How well do first-principles methods describe tetragonal DyOCl?

Band gap
- expt.: 5.72 eV (optical gap, tetragonal PbFCl-type, powder, diffuse reflectance spectroscopy)
- calculated, r2SCAN: 1.06 eV
- calculated, mTASK: 1.11 eV
- calculated, PBE0: 5.93 eV
- calculated, PBEsol: 0.00 eV
- calculated, r²SCAN+SOC: 0.98 eV
- calculated, HSE06: 5.14 eV
- calculated, PBEsol+U: 3.59 eV

Lattice constant c
- expt.: 6.62 Å (PbFCl type)
- expt.: 6.608 Å (neutron powder diffraction at 40 or 80 K)
- calculated, PBEsol: 6.59 Å

Formation energy
- expt.: -978 kJ/mol, or -3.38 eV/atom (formation enthalpy, 298 K)
- expt.: -986.2 kJ/mol, or -3.407 eV/atom (formation enthalpy, powder, average of published experimental values)
- calculated, PBE: -3.091 eV/atom
- calculated, r2SCAN: -3.467 eV/atom
- calculated, r²SCAN+rVV10: -3.556 eV/atom

Net moment
- expt.: 3.067 μB (saturation moment per atom, tetragonal PbFCl-type, single crystal, in a saturating field, along a, 2 K, magnetometry)
- calculated, mTASK: 1.667 μB/atom
- calculated, r2SCAN: 1.667 μB/atom
- calculated, PBE0: 1.667 μB/atom
- calculated, HSE06: 1.667 μB/atom
- calculated, r²SCAN+SOC: 1.653 μB/atom
- calculated, PBEsol: 1.667 μB/atom
- calculated, PBEsol+U: 1.667 μB/atom

Lattice constant a
- expt.: 3.911 Å (PbFCl type)
- expt.: 3.92 Å (PbFCl type)
- expt.: 3.91 Å (295 K, powder X-ray diffraction)
- expt.: 3.905 Å (neutron powder diffraction at 40 or 80 K)
- calculated, PBEsol: 3.861 Å